r2SCAN+D4+SOC gives Ba<sub>2</sub>Li<sub>6</sub>In [P-3m1] an electronic density of states near the Fermi level (within about 0.2 eV) of 0.493 states/eV per atom.

mBEEF gives IrSbTe [P21/c] a formation energy from the elements of -0.5 eV per atom.

r2SCAN+D3(BJ) gives C<sub>6</sub>H<sub>6</sub>S<sub>6</sub> [P2<sub>1</sub>/c] (under uniaxial strain of +2.4% in the [010] direction) a mean atomic volume of 13 A^3/atom. In experiments on unstrained C6H6S6 (P21/c), the volume is 13.81 Å³/atom (293 K, diffraction).

r²SCAN predicts that ZrTi<sub>6</sub>Sn<sub>4</sub> [R-3m] (-2% equibiaxial strain in (0001)) has an ε<sub>zz</sub> (z normal to the (0001) plane) of 0.930 %.